formula	space group	system	expt.	functional	remark	result
Nd2MgCu2	P4/mbm	-	-	DFT-r2SCAN	-	share of the equilibrium shape on {001} 5 %
SiHSeF	Pm	-	-	r2SCAN+rVV10	-	density 2.85 g/cm³; energy above competing phases 46 meV/atom; cohesive energy 3.90 eV/atom
RuNbO4	P21/c	-	-	r2SCANh	-	theoretical least direct gap 0.77 eV; density 6.58 g/cm³; energy above competing phases 38 meV/atom
strontium zinc germanide Sr$_4$Zn$_2$Ge	Pnma	(101) facet	-	DFT-r2SCAN	-	adsorption energy of whole NH3 in r2SCAN -0.79 eV
Bi3SbTeSe3S4	Cm	-	-	vdW-DF-cx	-	formation energy -0.27 eV per atom
AgTaO3	R-3c	neutral O vacancy	-	DFT-PBEsol	-	change of the net moment by a vacancy 0.00 μB
Er$_2$O$_2$(CN$_2$)	P$\bar{3}$m1	-	-	PBE0	4f levels left out	band gap by PBE0 5.97 eV
Mo4PtGaN2	P2/m	(001) surface	-	DFT-r2SCAN	-	work function 4.71 eV
AgReO$_4$ (silver perrhenate)	I4$_1$/a	-	-	DFT-HSE06	-	theoretical band gap 3.61 eV
barium nickel niobium oxide Ba$_2$NiNbO$_6$	P6$_3$/mmc	-	-	r2SCAN+U	-	shear modulus 82 GPa; Young's modulus 208 GPa
tetragonal SrSnO3	I4/mcm	-	SrSnO3 (Pnma): volume = 13.13 Å³/atom (diffraction)	DFT-HSE06	-	volume 13.2 Å³ per atom
zirconium titanium silicide ZrTiSi$_4$	Amm2	slab: large	-	RPBE	-	adsorption energy of H by RPBE -0.44 eV
lutetium bismuth sulfide LuBiS$_3$	Pnma	-	-	DFT-HSE06	-	theoretical least direct gap 2.89 eV; theoretical band gap with spin-orbit coupling 2.11 eV
NiB$_{36}$N$_{36}$	C2/m	-	-	r2SCAN+rVV10	-	shear modulus 95 GPa; Young's modulus 233 GPa
RhPO$_4$ (rhodium phosphate)	Imma	-	-	TASK	-	theoretical band gap 1.53 eV
zirconium tin carbide Zr$_3$Sn$_2$C$_2$	R$\bar{3}$m	(0001) facet, slab: large	-	the study of adsorption in BEEF-vdW (on RPBE's structures)	-	spread of the adsorption energy of CO over BEEF-vdW's ensemble 0.16 eV
calcium lutetium zirconium sulfide CaLu$_2$ZrS$_6$	C2/m	-	-	DFT-r2SCAN	-	static permittivity that screens a point charge 15.1
AgLa3S7Sn	P6_3, No. 173	(10-10) slab	-	r2SCAN+rVV10	-	surface energy 0.76 J/m²
Sr4O3	R-3m	-	-	rev-vdW-DF2	-	formation energy -2.44 eV per atom
ScTe3	P3m1	-	-	r2SCAN+D4	-	largest atomic moment 1.12 μB; magnetisation 0.00 T; size of the spin polarisation at Fermi level 0.00 %; lead of parallel spins over the best other order -57.2 meV per magnetic atom
Cs$_2$LiCuMg$_2$Te$_4$	C222	-	-	DFT-HSE06	-	theoretical band gap 2.93 eV
nickel titanium oxide Ni$_6$TiO$_8$	Cmcm	(110) facet	-	DFT-r2SCAN	-	surface energy 1.46 J/m²
Ni2ZrSb	Pmma	-	-	DFT-r2SCAN	-	formation energy -0.41 eV per atom
titanium tungsten carbide Ti$_3$WC$_4$	P6$_3$/mmc	dilute limit of Cu doping	-	DFT-PBEsol	-	heat of solution of Cu 3.35 eV; heat of solution of Cu at saturation 3.35 eV; change of volume by one atom of Cu 8.8 Å³; excess of the heat at saturation over that from the element 0.00 eV